{"formula": "Al₃GaN₇Sc₃", "sg": "R3m", "xc": "rSCAN", "theoretical band gap [eV]": 1.41}
{"formula": "Sc2YAlN4", "sg": "Cm", "xc": "HSEsol", "theoretical direct gap Eg,dir [eV]": 2.383}
{"formula": "CoSiTi", "sg": "P6̄2m", "case": "+0.75% shear strain between [11-20] and [0001]", "xc": "PET-OMat-S (machine-learned potential)", "strain energy Es [meV/atom]": 0.271, "shear stress component [GPa]": 0.901}
{"formula": "ilmenite cadmium metastannate", "sg": "R3̄", "xc": "HSE06", "remark": "doubtful", "directionally averaged hole effective mass (harmonic mean) [m₀]": 2.566}
{"formula": "CrP₂Se₆", "sg": "R3", "xc": "rev-vdW-DF2", "formation enthalpy [eV/atom]": -0.15}
{"formula": "BaN6", "sg": "P21/m", "xc": "optB88-vdW", "theoretical band gap [eV]": 3.85}
{"formula": "S₄Se₂Ta₂W", "sg": "P3m1", "xc": "mBEEF", "remark": "doubtful: it includes the strain energy of another functional's geometry", "formation enthalpy [eV/atom]": -0.84}
{"formula": "CdCoMn₂", "sg": "F4̄3m", "xc": "PBEsol+DMFT", "remark": "not the ground state", "largest long-lived d-shell local moment in the paramagnetic state [μB]": 3.382, "highest instantaneous on-site magnetic moment of the d electrons [μB]": 3.568}
{"formula": "MgTe", "sg": "P42/mnm", "case": "-1% uniaxial strain along [100]", "xc": "RS-DDH", "theoretical direct gap Eg,dir [eV]": 3.590, "median optical excitation energy [eV]": 6.163, "measured": "unstrained MgTe (F-43m): band gap = 3.5 eV (quoted in the Experimental column of Table 1)"}
{"formula": "LaMnO₆Sb", "sg": "P312", "case": "at 3 GPa", "xc": "HSE06", "largest atomic spin magnetic moment [μB]": 2.748}
{"formula": "Cr₂Se₂Te₂Ti", "sg": "Cm", "case": "-1.5% uniaxial strain along [100]", "xc": "r²SCAN", "DOS within ~0.2 eV of EF [states/eV per atom]": 0.322, "DOS spin polarization near EF [%]": 47.17, "largest atomic spin magnetic moment [μB]": 3.221}
{"formula": "Ba₅Hf₄O₁₃", "sg": "I4/mmm", "case": "+2% uniaxial strain along [001]", "xc": "r²SCAN", "volume [Å³/atom]": 15.3}
{"formula": "AlNi2Cu5", "sg": "C2/m", "xc": "OFR2", "DOS within ~0.2 eV of EF [states/eV per atom]": 0.404}
{"formula": "Nb₂PdSe₆", "sg": "C2/m", "case": "-1.5% biaxial strain in the (100) plane", "xc": "SG4", "theoretical band gap [eV]": 0.00}
{"formula": "wurtz-stannite Cu₂MgSe₄Si", "case": "+3% biaxial strain in the (010) plane", "xc": "HSE06", "theoretical band gap [eV]": 1.95}
{"formula": "Co4Ag3", "sg": "I4/mmm", "xc": "PET-OMat-S (machine-learned potential)", "bulk modulus [GPa]": 121}